With r2SCAN, we obtain for triclinic BiMgO(AsO4) in No. 2 (at 600 K) a κ_lat of 2.3 W m-1 K-1, a k_L (no isotope scattering) of 2.3 W m-1 K-1, a phonon thermal conductivity for a grain size of 100 nm of 1.8 W m-1 K-1, a phononic thermal diffusivity of 0.79 mm²/s, a volumetric specific heat at constant volume of 2.86 MJ/(m³ K) and a specific-heat-weighted anharmonic phonon linewidth in percent of frequency of 4.7.

Calculations on orthorhombic strontium zinc oxide in No. 62 with r2SCAN yield a single-axis rms displacement u_rms (Sr, 0 K) of 0.039 Å, a single-axis rms displacement u_rms (Zn, 0 K) of 0.041 Å and a single-axis rms displacement u_rms (O, 0 K) of 0.059 Å.

Calculations on Mn2FeB2 in P4/mbm with PBEsol yield a ρ (I ∥ a) at room temperature of 30 μΩ cm and a ρ_c(300 K) of 39 μΩ cm.

With r²SCAN+rVV10, we obtain for TiSn6F16 in C2/c a frequency of the highest phonon mode of 615 cm^-1, a maximum longitudinal phonon frequency at the Gamma point of 615 cm^-1, a phonon band center of 220 cm^-1, a T_D derived from the average phonon frequency of 423 K, a largest phonon DOS gap of 32 cm^-1 and a ZPVE of 41.0 meV atom⁻¹.

With r²SCAN+U, we obtain for orthorhombic NaMnVO4 in No. 62 a nearest-neighbour V–O distance of 1.69 Å, a nearest-neighbour Mn–O distance of 2.08 Å and a nearest-neighbour Na–O distance of 2.27 Å.

Calculations on orthorhombic ScCuGa2 in No. 63 with r2SCAN yield an energy below which phonons contribute half of the electrical resistivity at 77 K of 13 meV.

With r²SCAN + spin-orbit coupling, we obtain for n-type carriers in cubic Sm3GaC in No. 221 (remark: The undoped crystal's own electrons and holes change the coefficient by 10 μV/K or more up to 10²¹ per cm³ at 300 K, up to 10²¹ at 600 K and up to 10²¹ at 900 K, and the second set's often at heavier doping and lower temperature too. Those values, of which some even have their sign reversed, hang on the overlap, and on giving electrons and holes the same relaxation time. r2SCAN can close a real gap) an absolute Seebeck coefficient S(T = 300 K) at doping level N = 1e+18 cm⁻³ of 22 uV/K, an absolute Seebeck coefficient S(T = 300 K) at doping level N = 1e+19 cm⁻³ of 21 uV/K, an absolute Seebeck coefficient S(T = 300 K) at doping level N = 1e+20 cm⁻³ of 11 uV/K and an absolute Seebeck coefficient S(T = 300 K) at doping level N = 1e+21 cm⁻³ of -46 uV/K.

With r2SCAN, we obtain for tetragonal ordered Ba0.25Sr0.75TiO3 in No. 107 (remark: has imaginary modes; without LO-TO splitting) a highest-frequency Γ mode without LO–TO splitting of 792 cm^-1.

Calculations on the N 1s XPS peak of delafossite-type CuNbN2 with HSE06 yield a BE relative to the VBM of 394.95 eV.

Calculations on triclinic Sr3Ge2B6O16 in No. 2 with r2SCAN (remark: without LO-TO splitting) yield a highest-frequency Γ mode without LO–TO splitting of 1372 cm^-1.

As measured, ZnO (phase not stated) has a band gap of 3.37 eV (direct, bulk, approximate). With r2SCAN, we obtain for rock-salt ZnO in Fm-3m a computed band-gap energy of 1.57 eV.

As measured, Ca2N (R-3m) has a bulk modulus of 45 GPa (synchrotron powder XRD in a diamond-anvil cell at room temperature). Calculations on Ca2N in R-3m with r²SCAN+rVV10 yield a pressure coefficient of the highest-frequency mode of 9.4 cm-1/GPa, a −d ln ω_max/d ln V of 0.77, a minimum mode Grüneisen parameter γ_min (ω ≥ 50 cm-1) of 0.6 and an incompressibility of 35 GPa.

Calculations on positive charge carriers (holes) in tetragonal ordered BeTe0.75Se0.25 in No. 115 with HSE06 + spin-orbit coupling yield an absolute Seebeck coefficient S(T = 300 K) at doping level N = 1e+18 cm⁻³ of 380 uV/K, an absolute Seebeck coefficient S(T = 300 K) at doping level N = 1e+19 cm⁻³ of 204 uV/K, an absolute Seebeck coefficient S(T = 300 K) at doping level N = 1e+20 cm⁻³ of 95 uV/K and an absolute Seebeck coefficient S(T = 300 K) at doping level N = 1e+21 cm⁻³ of 21 uV/K.

With r2SCAN, we obtain for monoclinic thorium titanate in No. 15 an RMS atomic displacement (Th, a axis, 298 K) of 0.062 Å, a r.m.s. amplitude of vibration of thorium parallel to the b axis at 298 K of 0.070 Å, a Th c-axis RMS displacement at 298 K of 0.065 Å, an RMS atomic displacement (Ti, a axis, 298 K) of 0.072 Å, a r.m.s. amplitude of vibration of titanium parallel to the b axis at 298 K of 0.067 Å and a Ti c-axis RMS displacement at 298 K of 0.064 Å.

Calculations on orthorhombic NaTaO3 in Pnma with r2SCAN yield a nearest-neighbour Ta–O distance of 1.98 Å and a nearest-neighbour Na–O distance of 2.39 Å.

With r2SCAN, we obtain for Ba3LaRhO6 in R-3c (at 300 K) a median free path of the heat carriers of 30 nm, a v_median of heat-carrying phonons of 2.5 km/s and a median lifetime of heat-carrying phonons of 9.4 ps.